Simulation summary

Re₅Si (Cmmm) / PBEsol / min. optical phonon freq. at Γ (imag. as negative): 52.27 cm^-1
HfTaNbN3 (P3m1), on the lattice of TiTaNbN3 / r2SCAN / N(E) within ~0.2 eV of E_F: 0.362 states/eV per atom
C10H14O4Pt (P-1) / r2SCAN+rVV10 / calculated minimum direct band gap: 2.700 eV
C12H8N2O4 (P-1) / HSE06+D3 (remark: doubtful) / reciprocal of the direction-averaged inverse hole effective mass: 3.589 m_e
Cd₃Zn₃Se₅Te (P3m1), +0.8% biaxial strain in the (0001) plane / PBEsol / volume: 26.4 Å^3/atom
H₄MnBi₃NS₆ (R3) / r2SCAN (remark: doubtful) / reciprocal of the direction-averaged inverse hole effective mass: 1.932 m_e
Ga4AlBP6 (P3m1) / SCAN / volume: 19.1 Å^3/atom
VAu2 (Cmcm), +2.4% biaxial strain in the (010) plane / PBEsol / volume: 16.5 Å^3/atom; vs lab value: unstrained VAu2 (Cmcm): volume 15.93 Å³/atom (diffraction)
Sn₂Ge₂Si₃ (R3m) / PBEsol / E_form: 0.10 eV per atom
Cr₅Cu (P4/mmm) / BEEF-vdW / N(E) within ~0.2 eV of E_F: 1.063 states/eV per atom
Y₂Pt₆Al (C2/m), +1.5% biaxial strain in the (001) plane / LDA / N(E) within ~0.2 eV of E_F: 0.421 states/eV per atom
Au₅Zn₃ (P4/mmm), at 20 GPa / HSE06 / calculated band gap: 0.00 eV
In₂SnAs (P6₃/mmc) / r2SCAN / E_form: -0.04 eV per atom
Ti₃Ni₃PtSb₄ (Cm) / optB88-vdW (remark: doubtful: it includes the strain energy of another functional's geometry) / E_form: -0.52 eV per atom
Ti₂Pd₂InSb (Ama2), at 2.5 GPa / r2SCAN0 / calculated band gap: 1.48 eV
Os₂Sb₂TeS (P-1), -3.6% uniaxial strain along [010], other dimensions held / r2SCAN / mean nearest-neighbour distance: 2.486 angstrom / shortest Os nearest-neighbour distance: 2.348 angstrom / maximum distance from Os to its first-shell neighbors: 2.863 angstrom
Ru4FeAl3 (P4/mmm), -2.25% uniaxial strain along [001] / r2SCAN+SOC / net spin moment: 0.00 μB/atom
LaLuCu₂Ni₂ (P-3m1) / PET-OMat-S (machine-learned potential) / volume: 18.3 Å^3/atom
Ni₁₂AlP₃ (P4/mmm) / r2SCAN / elastic stiffness constant C33: 315.1 GPa / elastic stiffness constant C44: 102.8 GPa / Poisson's ratio (Voigt–Reuss–Hill average): 0.321 / longitudinal sound speed in the polycrystalline material: 6.449 km s⁻¹ / polycrystalline shear wave velocity: 3.311 km s⁻¹ / Debye temperature derived from elastic moduli: 504.6 K
CoNi₄ (I4/m), +1.5% shear strain between [110] and [001] / HISS / calculated band gap: 0.00 eV
YTaS₄ (P2/m) / rVV10 / volume: 23.3 Å^3/atom
MgZr₆Al (Cmmm), Cmmm order / PBEsol / N(E) within ~0.4 eV of E_F: 0.880 states/eV per atom / total-energy difference E − E(ordered P4/mmm): -4.506 meV atom⁻¹
KMn₄As₃ (P4/mmm) / PET-OMat-S (machine-learned potential) (remark: doubtful: it relaxed to a cell whose proportions differ from the given one's by over 8%) / volume: 18.9 Å^3/atom
Pb₂MgSn₂S₅ (R-3m) / r2SCAN (remark: doubtful: the gap is so narrow that the bands may be crossed or inverted) / calculated minimum direct band gap: 0.479 eV